Within GGA-PBE, InScNP [P3m1] (+2.25% biaxial strain in the (0001) plane, other dimensions held) is found to have a lowest optical-branch frequency at the BZ center (negative for an imaginary mode) of 95.36 cm⁻¹.
Within SevenNet-l3i5+D3(BJ) (machine-learned potential), Cs2AuInCl6 [Pmn21] (at 4 GPa) is found to have a V/N of 26.2 Å^3/atom.
YScGaN3 [Cm] (-1% biaxial strain in the (001) plane) was studied in GGA-PBEsol, where its V/N equals 11.7 Å^3/atom.
GeSb₂Te₄ (GST124) [#160] was studied in rev-vdW-DF2, where its total energy with respect to the R3̄m structure equals -105.6 meV/atom.
Within LAK, a sheet of WTe₂ (tungsten telluride) is found to have a conduction band minimum below the vacuum level of 3.61 eV.
KAgO [I4/mmm] (+1.5% shear strain between [110] and [001]) was studied in r²SCAN, where its average nearest-neighbor distance ⟨dNN⟩ equals 2.261 angstrom, its shortest Ag–X distance (X in the first shell) equals 2.052 angstrom and its distance from Ag to its farthest first-shell neighbor equals 2.052 angstrom.
Sn₂PF [#31] was studied in BLYP (remark: doubtful: it includes the strain energy of another functional's geometry), where its ΔEf equals -0.78 eV/atom.
rutile stannic oxide [#136] (-3% [001] uniaxial strain) was studied in LDA, where its mh* (harmonic average over directions) equals 1.375 m0, its E_strain equals 10.81 meV/atom and its uniaxial stress (+ tensile, − compressive) equals -9.609 GPa.
VCuBr₂F [#10] was studied in LAK, where its highest spin moment of any atom equals 2.668 Bohr magnetons.
Within MACE-MPA-0 (machine-learned potential), NbRuSi [#216] (remark: without LO-TO splitting) is found to have a highest optical phonon frequency at Γ of 271 cm⁻¹.
La₂CuAl [#123] was studied in vdW-DF-cx, where its V/N equals 24.8 Å^3/atom.
Within GGA-PBEsol, CrMnO₄ [#65] (external pressure of 5 GPa) is found to have a mean density of states in a window of roughly ±0.2 eV centred on EF of 0.359 states/eV per atom, a spin polarization P close to the Fermi level of -66.72 % and a highest spin moment of any atom of 2.372 Bohr magnetons.
Within revPBE, LiCrAsI [#156] is found to have a highest spin moment of any atom of 2.993 Bohr magnetons.
Experiment gives BiFeO3 (R3c) an ordered moment of 3.9 μB (for Fe, give or take 0.2, including the spin that spreads onto neighbouring oxygen, at 5 K, by inelastic neutron scattering, on a single crystal). Within MS2, rhombohedral BFO (remark: not the ground state) is found to have a highest spin moment of any atom of 4.069 Bohr magnetons.
Within GLLB-SC, a sheet of CdCl₂ (cadmium(II) chloride) (remark: doubtful) is found to have a mh* (harmonic average over directions) of 1.336 m0.
TaSiCSn [#31] was studied in MACE-MPA-0 (machine-learned potential) (remark: doubtful: it relaxed to a cell whose proportions differ from the given one's by over 8%), where its Hill shear modulus equals 59.00 GPa, its Young's modulus E in the Hill approximation equals 153.9 GPa, its Poisson's ratio (Hill) equals 0.304, its polycrystalline longitudinal sound velocity equals 4.827 km/s, its transverse wave speed cT in a polycrystalline solid equals 2.560 km/s and its θD^el equals 340.4 K.
Within HSE06@PBE, Rb₃BrI₂ [#123] (in the unit cell of Cs₃BrI₂) is found to have a calculated E_gap of 4.11 eV.
Al₃P₂As [#44] was studied in GGA-PBEsol (remark: without LO-TO splitting), where its highest optical phonon frequency at Γ equals 431 cm⁻¹.
Within PET-OMAD-S (machine-learned potential), Y₂InGaO₆ [#146] (external pressure of 8 GPa) is found to have a V/N of 12.1 Å^3/atom.
Within GGA-PBE, W₃RuN₄ [#156] is found to have a calculated density of 12.48 g/cm³, an average nearest-neighbor distance ⟨dNN⟩ of 2.007 angstrom, a lattice parameter along the a axis of 2.919 angstrom, a c-axis length of 12.77 angstrom and an avg. NN distance at the Ru site (4 neighbors) of 1.996 angstrom.
Within PBE+D3(BJ), In₂SeS [#160] is found to have a calculated E_gap of 0.48 eV.
Cd₃ZnSSe₃ [#8] ((001) biaxial strain, ε = +3%) was studied in Stillinger-Weber (force field), where its V/N equals 26.5 Å^3/atom.
In experiments on LiF (cubic, Fm-3m), the static permittivity is 9. wurtzite lithium fluoride [#186] was studied in GGA-PBEsol, where its total (electronic + ionic) dielectric constant equals 4.4.
In the lab, WO3 (P21/c) shows a smallest direct gap of 3.5 eV (direct optical gap, photoelectrochemical). hexagonal WO3 [P6/mmm] was studied in PBE0@PBE, where its calculated direct band gap equals 3.567 eV.
HfSiO₄ (hafnium orthosilicate) [#113] (external pressure of 10 GPa) was studied in r²SCAN, where its relative volume change equals -3.607 %.
Within rev-vdW-DF2, Pt₄Se₇Te [#8] ((001) biaxial strain, ε = -2.4%) is found to have a mean density of states in a window of roughly ±0.4 eV centred on EF of 0.316 states/eV per atom, an E_strain of 8.607 meV/atom and an average in-plane normal stress (+ tensile, − compressive) of -2.766 GPa.
Within GGA-PBE, WHfO4 [Cmmm] (+2.4% biaxial strain in the (001) plane) is found to have a distance from W to its farthest first-shell neighbor of 2.078 angstrom and a strain component in the direction normal to (001) of -2.578 %.
A sheet of Mo₂SSe₃ (in-plane εxx = εyy = -0.8%) was studied in HSE06@PBE, where its calculated direct band gap equals 2.024 eV.
Within r²SCAN, a sheet of AlCl₃ (aluminium chloride) (in-plane εxx = εyy = +2%) is found to have a mh* (harmonic average over directions) of 2.123 m0, an E_strain of 4.765 meV/atom and a mean in-plane 2D stress (positive = tensile) of 1.118 N/m.
PdCu₇In₄ [#164] (-0.5% [112̄0] uniaxial strain) was studied in GGA-PBEsol, where its mean density of states in a window of roughly ±0.4 eV centred on EF equals 0.232 states/eV per atom, its E_strain equals 0.025 meV/atom and its uniaxial stress (+ tensile, − compressive) equals -0.119 GPa.
Within GGA-PBEsol, NaYbS₂ [#166] is found to have a lowest optical-branch frequency at the BZ center (negative for an imaginary mode) of 121.2 cm⁻¹, an ε∞ (isotropic average) of 5.367, a static refractive index n(0) averaged over directions of 2.317 and an optical anisotropy Δn (ne − no) of -0.316.
In₃GaSbAs₃ [#25] (+2% biaxial strain in (001), no Poisson relaxation) was studied in r²SCAN, where its average nearest-neighbor distance ⟨dNN⟩ equals 2.654 angstrom, its shortest As–X distance (X in the first shell) equals 2.574 angstrom and its distance from As to its farthest first-shell neighbor equals 2.688 angstrom.